According to PBEsol, In at the Pb position (In_Pb) (5-fold site) in lanarkite (Pb2SO5) (12.5% In) (remark: doubtful: the cell isn't fully relaxed) has a total spin moment per cell of 1 μ_B and a maximum spin magnetic moment on a single atom of 0.417 μ_B.
According to RPBE, Ga at the Zn position (Ga_Zn) (site 2 of 2) in CdZn3S2Te2 (space group Cmm2, No. 35) (under -2% of biaxial strain in the (010) plane ({100} on the underlying tetragonal axes), 8.33% Ga) has a calculated largest energy gap near the Fermi level of 0.628 eV and a calculated electronic gap between occupied and empty levels of 0.000 eV.
At the PBE level, HfZr2TiN2 (space group Amm2, No. 38) shows a ΔEf of -1.25 eV/atom.
According to r2SCAN, SrHfSb2Te2 (space group P4mm, No. 99) has a lattice parameter along the a axis of 4.251 Å and a c lattice constant of 9.502 Å.
At the PBEsol level, O substituting for N in zinc-blende MnN (space group F-43m) (1 in 16) shows a density of states within about 0.4 eV of the Fermi energy of 0.936 states/eV per atom, an electron spin polarization in an energy window around EF of -42.57 %, a total spin moment per cell of 16.63 μ_B and a maximum spin magnetic moment on a single atom of 1.880 μ_B.
At the r2SCAN level, the (010) SiO2 surface (space group Cc, No. 9) (4.4 Å film) shows an average nearest-neighbor distance ⟨dNN⟩ of 1.626 Å, an extent of the slab's atomic coordinates along the surface normal of 2.233 Å and a minimum nearest-neighbour distance of 1.607 Å.
At the PBEsol level, a (001) film of CsCl (about 14 Å thick, with Rb for the outermost Cs) shows an average nearest-neighbor distance ⟨dNN⟩ of 3.298 Å, a thickness t measured between outermost atomic centres of 10.14 Å and a nearest-neighbour separation between a substitutional atom and the host film of 3.233 Å.
According to HSE06@PBE, a 2D sheet of GaS (space group R-3m, No. 166) (1 layer) has a calculated energy band gap of 3.43 eV. Measurements on GaS (3-layer polytype, R-3m) find a band gap of 2.55 eV (film, room-temperature photoluminescence).
At the r2SCAN level, the (0001) Re surface (space group P63/mmc, No. 194) (6.7 Å film) (remark: doubtful: it includes the strain energy of another functional's geometry) shows an E_surf of 3.05 J m⁻².
At the PBEsol level, Sn2Ge3SiN8 (space group Cm, No. 8) shows a lattice parameter along the a axis of 10.29 Å, a cell parameter along the b axis of 5.942 Å and a c lattice constant of 6.001 Å.
At the r2SCAN level, a neutral Si vacancy defect (Vac_Si) (site 3 of 7) in CGe4Si7 (space group Cm, No. 8) (36-atom cell) shows a mean outward relaxation of the nearest neighbours around the defect of 0.160 Å and a maximum atomic displacement in the host lattice of 0.638 Å.
At the rSCAN level, Ti4PdPt3Sn3Si (space group R3m, No. 160) shows a ΔEf of -0.86 eV/atom.